Al2CoGaO6 (space group Pc)
functional: DFT-r2SCAN
bulk modulus: 253 GPa

LiGaWTeO8 (space group P2)
functional: DFT-r2SCAN
bulk modulus: 140 GPa

AuN2Re (space group R-3m)
functional: DFT-r2SCAN
bulk modulus: 243 GPa

Bi2CaO6 (space group Pnma)
functional: DFT-r2SCAN
bulk modulus: 113 GPa

trilithium niobate (Li3NbO4) (space group Pmn2_1)
functional: DFT-r2SCAN
bulk modulus: 63 GPa

CaO6Sc4 (space group C2/m)
functional: DFT-r2SCAN
bulk modulus: 169 GPa

lutetium carbodiimide (Lu2(CN2)3) (space group R-3c)
functional: DFT-r2SCAN
bulk modulus: 85 GPa

ordered OsGe0.25Si0.75 (space group R3)
functional: DFT-r2SCAN
bulk modulus: 216 GPa

τ-B6Ni21Sn2
functional: DFT-r2SCAN
bulk modulus: 236 GPa

scandium oxide hydroxide (ScO(OH)) (space group I4/m)
functional: r2SCAN+rVV10
bulk modulus: 86 GPa
measured: ScO(OH) (Pnma): bulk modulus 101 GPa (powder, in situ X-ray diffraction to 4.12 GPa)

RbS6Sc4 (space group P2/m)
functional: DFT-r2SCAN
bulk modulus: 43 GPa

Al2BaMg2N4 (space group P4/m)
functional: DFT-r2SCAN
bulk modulus: 135 GPa

CsHf2LuO6 (space group Pmm2)
functional: DFT-r2SCAN
bulk modulus: 46 GPa

Ni4Pt3 (space group R-3m)
functional: DFT-r2SCAN
bulk modulus: 225 GPa

CsGe4Sr3 (space group Pmmn)
functional: DFT-r2SCAN
bulk modulus: 27 GPa

ClO3SmSn2 (space group P4/nmm)
functional: r2SCAN+rVV10
bulk modulus: 54 GPa